| Formula | Space group | System | observed | Functional | Remark | Result |
|---|---|---|---|---|---|---|
| monoclinic O4 Si1 Sn1 | #3 | neutral O-site vacancy (site 4 of 6), supercell size: 36 atoms | - | DFT-PBEsol | - | calculated widest band gap in the vicinity of the Fermi level 2.289 eV; calculated energy separation between the highest filled and lowest empty states 2.289 eV |
| trigonal Al1 As1 In2 P2 | #156 | Si substitutional on P (next to 3 Al and 1 In), 1 in every 8 substituted | - | PBE+D3(BJ) | - | calculated widest band gap in the vicinity of the Fermi level 0.485 eV; calculated energy separation between the highest filled and lowest empty states 0.000 eV |
| SnGe3Si2N8 | Pm | - | - | DFT-PBE | - | calculated widest band gap in the vicinity of the Fermi level 1.936 eV; calculated energy separation between the highest filled and lowest empty states 1.936 eV |
| monoclinic Cl1 Cs1 O3 | #11 | Se substitutional on Cl, 25% Se doping | - | DFT-r2SCAN | - | calculated widest band gap in the vicinity of the Fermi level 4.697 eV; calculated energy separation between the highest filled and lowest empty states 1.262 eV |
| monoclinic Ge4 S1 Sn1 Te4 | #8 | - | - | DFT (LDA) | - | calculated widest band gap in the vicinity of the Fermi level 0.424 eV; calculated energy separation between the highest filled and lowest empty states 0.424 eV |
| trigonal S1 Se3 W2 | #156 | - | - | HSE03 | - | calculated widest band gap in the vicinity of the Fermi level 1.181 eV; calculated energy separation between the highest filled and lowest empty states 1.181 eV |
| hexagonal Al2 S1 Se1 | #187 | neutral Al-site vacancy (next to 1 Al and 3 S), supercell size: 32 atoms | - | DFT (LDA) | doubtful: the moment doesn't fit the electron count, so bands are partly filled on this k-mesh | calculated widest band gap in the vicinity of the Fermi level 0.619 eV; calculated energy separation between the highest filled and lowest empty states 0.000 eV |
| monoclinic Br7 Cl1 H8 Sr8 | #12 | middle dopant pair | - | HSE06@PBE | - | calculated widest band gap in the vicinity of the Fermi level 4.847 eV; calculated energy separation between the highest filled and lowest empty states 4.847 eV |
| rhombohedral Ge3 N8 Si3 | #146 | - | - | DFT-r2SCAN | - | calculated widest band gap in the vicinity of the Fermi level 3.441 eV; calculated energy separation between the highest filled and lowest empty states 3.441 eV |
| tetragonal Al2 Ga3 In1 N6 | #115 | Sc substitutional on In, 1 in every 4 substituted | - | DFT-HSE06 | - | calculated widest band gap in the vicinity of the Fermi level 2.759 eV; calculated energy separation between the highest filled and lowest empty states 2.759 eV |
| Y3InN4 | Pmmm | neutral Y-on-In antisite, 32-atom cell | - | DFT-PBEsol | - | calculated widest band gap in the vicinity of the Fermi level 0.645 eV; calculated energy separation between the highest filled and lowest empty states 0.645 eV |
| trigonal Mo1 Se4 Te4 W3 | #156 | - | - | HSE06@PBE | - | calculated widest band gap in the vicinity of the Fermi level 0.809 eV; calculated energy separation between the highest filled and lowest empty states 0.809 eV |
| cubic O2 Ti1 | #227 | - | O2 Ti1 (anatase, I41/amd): band gap = 3.2 eV | B3LYP | - | calculated widest band gap in the vicinity of the Fermi level 5.159 eV; calculated energy separation between the highest filled and lowest empty states 5.159 eV |
| trigonal Al1 In1 N2 | #156 | neutral N self-interstitial, supercell size: 36 atoms | Al0.5In0.5N (alloy, wurtzite, P63mc): optical gap = 2.56 eV (film, sputtered on sapphire, degenerate n-type 10^20-10^21 cm-3, Burstein-Moss shifted) | DFT-HSE06 | - | calculated widest band gap in the vicinity of the Fermi level 1.247 eV; calculated energy separation between the highest filled and lowest empty states 1.247 eV; net spin magnetization integrated over the cell 1 Bohr magnetons; largest local magnetic moment (spin contribution) 0.415 Bohr magnetons |
| Ge4SSe2Te | R3m | Cl substituting for Se (site 1 of 2), 1 in 8 | - | DFT-PBEsol | - | calculated widest band gap in the vicinity of the Fermi level 0.451 eV; calculated energy separation between the highest filled and lowest empty states 0.000 eV |
| wurtzite ZnO | #186 | - | band gap = 3.37 eV (powder, 10 K, photoluminescence) | PBE0 | - | calculated widest band gap in the vicinity of the Fermi level 3.222 eV; calculated energy separation between the highest filled and lowest empty states 3.222 eV |
| tetragonal Ge9 Si1 | #119 | - | - | DFT-r2SCAN | - | calculated widest band gap in the vicinity of the Fermi level 0.550 eV; calculated energy separation between the highest filled and lowest empty states 0.550 eV |
| rhombohedral S1 Sb2 Se1 Te1 | #160 | neutral Se on the Sb site (6-fold site), supercell size: 35 atoms | - | PBE+D3(BJ) | - | calculated widest band gap in the vicinity of the Fermi level 0.291 eV; calculated energy separation between the highest filled and lowest empty states 0.000 eV |
| SrSnF4 | R-3m | H substituting for F (next to 3 Sn and 1 Sr), 1 in 16 | - | HSE06@PBE | - | calculated widest band gap in the vicinity of the Fermi level 3.579 eV; calculated energy separation between the highest filled and lowest empty states 3.579 eV |
| α-Si3N4 | - | - | optical gap = 5.6 eV (powder, diffuse reflectance edge) | DFT-HSE06 | - | calculated widest band gap in the vicinity of the Fermi level 6.181 eV; calculated energy separation between the highest filled and lowest empty states 6.181 eV |
| trigonal B1 N1 | #156 | Be substitutional on B (site 1 of 2), 5.56% Be doping, +1% biaxial strain in the (0001) plane | undoped B1 N1 (h-B1 N1, P63/mmc): band gap = 5.9 eV (approximate) | rev-vdW-DF2 | - | calculated widest band gap in the vicinity of the Fermi level 4.178 eV; calculated energy separation between the highest filled and lowest empty states 0.000 eV |
| tetragonal Hf1 O8 Zr3 | #121 | neutral F interstitial defect, supercell size: 24 atoms | - | DFT-PBEsol | - | calculated widest band gap in the vicinity of the Fermi level 2.534 eV; calculated energy separation between the highest filled and lowest empty states 1.098 eV |
| orthorhombic In1 S1 | #58 | Cd substitutional on In, 1 in every 16 substituted | undoped In1 S1 (β, orthorhombic, Pnnm): band gap = 2.07 eV (indirect) | AM05 | - | calculated widest band gap in the vicinity of the Fermi level 1.011 eV; calculated energy separation between the highest filled and lowest empty states 0.000 eV |
| tetragonal N2 Sr2 Zn1 | #139 | Bi substitutional on Sr, 1 in every 10 substituted | - | DFT-HSE06 | doubtful | calculated widest band gap in the vicinity of the Fermi level 0.752 eV |
| rhombohedral Cd1 In2 O6 Zn2 | #160 | - | - | DFT-PBE | - | calculated widest band gap in the vicinity of the Fermi level 0.434 eV; calculated energy separation between the highest filled and lowest empty states 0.434 eV |
| Al2CS | R3m | N substituting for C, under -2% of biaxial strain in the (0001) plane (on the ordered crystal's own axes), 1 in 7 | - | HSEsol | - | calculated widest band gap in the vicinity of the Fermi level 1.704 eV; calculated energy separation between the highest filled and lowest empty states 0.000 eV |
| vacancy-ordered double perovskite Rb2SnCl6 | - | - | optical gap = 4.42 eV (powder, diffuse reflectance) | DFT-r2SCAN | - | calculated widest band gap in the vicinity of the Fermi level 3.047 eV; calculated energy separation between the highest filled and lowest empty states 3.047 eV |
| rhombohedral Ge1 Sb2 Se2 Te2 | #160 | neutral Sb-site vacancy (next to 3 Se and 3 Te), supercell size: 28 atoms | - | DFT (LDA) | - | calculated widest band gap in the vicinity of the Fermi level 0.260 eV; calculated energy separation between the highest filled and lowest empty states 0.000 eV |
| rock-salt NaF | Fm-3m | Zn substituting for Na, 1 in 16 | undoped NaF (Fm-3m): band gap = 11.9 eV | DFT-PBEsol | - | calculated widest band gap in the vicinity of the Fermi level 4.344 eV; calculated energy separation between the highest filled and lowest empty states 0.058 eV |
| trigonal Ga1 In3 S4 | #156 | Al substitutional on In (site 3 of 3), 1 in every 12 substituted | - | HSE06@PBE | - | calculated widest band gap in the vicinity of the Fermi level 1.700 eV; calculated energy separation between the highest filled and lowest empty states 1.700 eV |
| tetragonal Al1 Ga2 P3 | #119 | neutral Al-site vacancy, supercell size: 30 atoms | - | DFT-PBEsol | doubtful: the moment doesn't fit the electron count, so bands are partly filled on this k-mesh | calculated widest band gap in the vicinity of the Fermi level 1.271 eV; calculated energy separation between the highest filled and lowest empty states 0.000 eV |
| trigonal Ga1 Li1 S2 | #156 | - | Ga1 Li1 S2 (Pna21): optical gap = 4.02 eV (at 80 K, from a Tauc plot of absorption, on a single crystal) | DFT-PBE | - | calculated widest band gap in the vicinity of the Fermi level 0.654 eV; calculated energy separation between the highest filled and lowest empty states 0.654 eV |